Simulation summary

1. KBiO₃ in R3̄c: DFT (PBE) (remark: doubtful: the smearing may have much effect on the result) minimum optical phonon frequency ω_min at the Γ point (imaginary modes negative) 52.69 cm⁻¹
2. KInCr₂F₁₀ in Pmma: PBE+U volume 13.7 Å3/atom
3. HgNCl in P2₁/c, at 4 GPa: HSE06@PBE calculated direct gap E_g,dir 2.373 eV
4. SrCd₂As₂ in P3̄m1: SevenNet-l3i5 (machine-learned potential) volume 26.6 Å3/atom
5. chalcopyrite AgAlSe₂, +3% biaxial strain in the (110) plane: PET-MAD-S 1.6 (machine-learned potential) minimum optical phonon frequency ω_min at the Γ point (imaginary modes negative) 33.06 cm⁻¹
6. Hf2MoCN2 in Imm2: PW91 volume 11.6 Å3/atom
7. FeB-type TiSi in Pnma, +1.5% biaxial strain in the (010) plane: DFT (PBE) DOS within ~0.2 eV of E_F 0.328 states/eV per atom
8. CaTi2S4 in P2/m: DFT (PBEsol) calculated band-gap energy 0.00 eV
9. CaB₆ in Pm3̄m, -2.25% uniaxial strain along [001]: MACE-MPA-0+D3(BJ) (machine-learned potential) total energy per atom referenced to zero strain 5.532 meV/atom, uniaxial stress σ (positive in tension) -8.068 GPa
10. TiC in P3m1: hybrid DFT (HSE06) (remark: doubtful: the gap is so narrow that the bands may be crossed or inverted) calculated direct gap E_g,dir 0.637 eV
11. PdSi in P2₁3: DFT (PBEsol) DOS within ~0.2 eV of E_F 0.324 states/eV per atom
12. As₂Se₃ in C2/m, +2% biaxial strain in the (100) plane: PET-OMat-S+D3(BJ) (machine-learned potential) volume 23.9 Å3/atom; vs expt.: unstrained As2Se3 (C2/m): volume 23.13 Å³/atom (diffraction)
13. PtNi₅Si₃ in Amm2, +2.4% biaxial strain in the (001) plane, other dimensions held: PET-OMat-S (machine-learned potential) (remark: doubtful: it relaxed to a cell whose proportions differ from the given one's by over 8%) total energy per atom referenced to zero strain 16.21 meV/atom, ⟨σ_∥⟩ (tension positive) 8.460 GPa
14. Nb₂CN in Imma, -0.5% uniaxial strain along [100]: DFT (PBE) volume 11.0 Å3/atom
15. MgCuW2O8 in P2: PET-OMat-S (machine-learned potential) (remark: without LO-TO splitting) highest-frequency Γ mode without LO–TO splitting 836 cm⁻¹
16. HfTiSe₄ in P4̄m2: PW91 (remark: doubtful: it includes the strain energy of another functional's geometry) formation energy -0.90 eV/atom
17. CdZnNI in R3m: SevenNet-0 (machine-learned potential) minimum optical phonon frequency ω_min at the Γ point (imaginary modes negative) 31.52 cm⁻¹
18. Na₃PS₄ in P4̄2₁c: AM05 calculated band-gap energy 2.08 eV; vs expt.: band gap 4.05 eV (powder, UV-vis diffuse reflectance)
19. CoCuPt in P63/mmc: MACE-MPA-0 (machine-learned potential) minimum optical phonon frequency ω_min at the Γ point (imaginary modes negative) -53.99 cm⁻¹
20. Ca₂SeSO₆ in Pmn2₁, +3.6% biaxial strain in the (001) plane, other dimensions held: HSE06@PBE calculated band-gap energy 5.71 eV
21. BaSrRu₂O₆ in Imm2, -1% biaxial strain in the (001) plane: WC net spin moment 0.31 μB per atom
22. Li3TlV2O6 in Pc: PBE+U net spin moment 0.17 μB per atom
23. HfZr₂TiO₈ in P4̄m2: DFT (PBE) formation energy -3.29 eV/atom
24. K2AgMnF6 in Fm-3m: DFT (PBEsol) formation energy -2.32 eV/atom
25. MgSnN₂ in P3m1: PBEsol+D3(BJ) VRH shear modulus G 54.07 GPa, E_VRH 141.4 GPa, elastic modulus C11 208.6 GPa, elastic modulus C12 96.84 GPa, elastic modulus C13 73.82 GPa, elastic modulus C33 196.9 GPa
26. LuMn₂AlAs in I4mm: DFT (PBEsol) DOS within ~0.2 eV of E_F 0.603 states/eV per atom, spin polarization P close to the Fermi level -14.85 %, maximum site-projected spin moment 2.008 Bohr magnetons
27. Ga₂AlP₃ in Cmc2₁, Cmc21 order with 44% unlike pairs: RPBE (remark: doubtful: it includes the strain energy of another functional's geometry) formation energy -0.47 eV/atom
28. gray selenium (Se): PBE+D3(BJ) volume 24.4 Å3/atom; vs expt.: volume 27.26 Å³/atom (diffraction)
29. Au₃NbSe₄ in P4̄3m: DFT (PBEsol) CBM effective mass 0.21 m_e
30. HfVSe4 in P2/m, -1.5% biaxial strain in the (100) plane: PBE+D3(BJ) lattice parameter a 5.983 Å, b-axis lattice constant 3.480 Å, c lattice constant 6.048 Å, crystal density 7.192 g cm⁻³, average nearest-neighbor distance ⟨d_NN⟩ 2.540 Å, smallest first-neighbour distance of hafnium 2.621 Å
31. Al3Sb in I4/mmm: PET-OMat-S (machine-learned potential) minimum optical phonon frequency ω_min at the Γ point (imaginary modes negative) -61.78 cm⁻¹
32. rock-salt SnAs, +2.4% shear strain between [110] and [001]: DFT (PBE) Fermi velocity averaged over the Fermi surface 13.87 10⁵ m/s